Simulation summary

We ran HSE06 on Sn3IrBO3 (R3) and found that its calculated direct band gap is 2.08 eV.
We ran HSE06 on triclinic K2MgMo2O8·2H2O (No. 2) and found that its calculated direct band gap is 5.98 eV.
When defect chalcopyrite zinc thiogallate is calculated with HSE06, the calculated direct band gap is 3.60 eV.
We ran HSE06 on rhombohedral ordered Hg0.5Cd0.5S (No. 166) and found that its calculated direct band gap is 1.83 eV.
We ran HSE06 on tetragonal RbCsCl2F2 (No. 107) and found that its calculated direct band gap is 4.73 eV.
When monoclinic Rb2Te9 (No. 5) is calculated with HSE06, the calculated direct band gap is 1.07 eV and the calculated SOC-corrected band gap is 0.64 eV.
When tetragonal CaCl2F8 (No. 124) is calculated with HSE06, the calculated direct band gap is 5.44 eV.
We ran HSE06 on orthorhombic CsGeIBr2 (No. 38) and found that its calculated direct band gap is 1.15 eV.
When tetragonal CuI (copper(I) iodide) (No. 129) is calculated with HSE06, the calculated direct band gap is 2.92 eV. As measured, CuI (zincblende, F-43m) has a band gap of 3.1 eV.
When rhombohedral MgSiF6 (magnesium hexafluorosilicate) (No. 148) is calculated with HSE06, the calculated direct band gap is 10.41 eV.
When orthorhombic SnO (tin monoxide) (No. 61) is calculated with HSE06, the calculated direct band gap is 1.90 eV, the calculated SOC-corrected band gap is 1.84 eV, the crystal density is 5.29 g/cm³ and the formation energy ΔE_cp relative to the most competing phases is 38 meV per atom. Experiment gives SnO (P4/nmm) a smallest direct gap of 2.5 eV, a band gap of 0.7 eV and a density of 6.45 g/cm³ (given as specific gravity).
When Cd(OH)2 (Cm) is calculated with HSE06, the calculated direct band gap is 3.56 eV.
When monoclinic NbCo2CsS6 (No. 5) is calculated with HSE06, the calculated direct band gap is 1.64 eV.
When rhombohedral SrLi2Na2P2 (No. 166) is calculated with HSE06, the calculated direct band gap is 1.95 eV.
We ran HSE06 on rhombohedral PdSrCl6 (No. 166) and found that its calculated direct band gap is 1.77 eV.
When orthorhombic MgSrH4 (No. 36) is calculated with HSE06, the calculated direct band gap is 4.26 eV.
We ran HSE06 on monoclinic Hg2SO4 (mercurous sulfate) (No. 5) and found that its calculated direct band gap is 3.78 eV.
When RbScPb (P4/nmm) is calculated with HSE06, the calculated direct band gap is 1.14 eV.
We ran r2SCAN on tetragonal Zn2Si3P4 (No. 141) and found that its calculated direct band gap is 0.06 eV.
When Pb2OSe (Pmmn) is calculated with HSE06, the calculated direct band gap is 1.73 eV.
We ran HSE06 on orthorhombic HgBaTeS (No. 36) and found that its calculated direct band gap is 1.41 eV.
We ran HSE06 on rhombohedral In3BiO6 (No. 146) and found that its calculated direct band gap is 3.43 eV.
When monoclinic K2W4O13 (potassium tetratungstate) (No. 5) is calculated with HSE06, the calculated direct band gap is 4.12 eV and the calculated SOC-corrected band gap is 3.38 eV.
When triclinic KAuI4O12 (No. 1) is calculated with HSE06, the calculated direct band gap is 3.64 eV.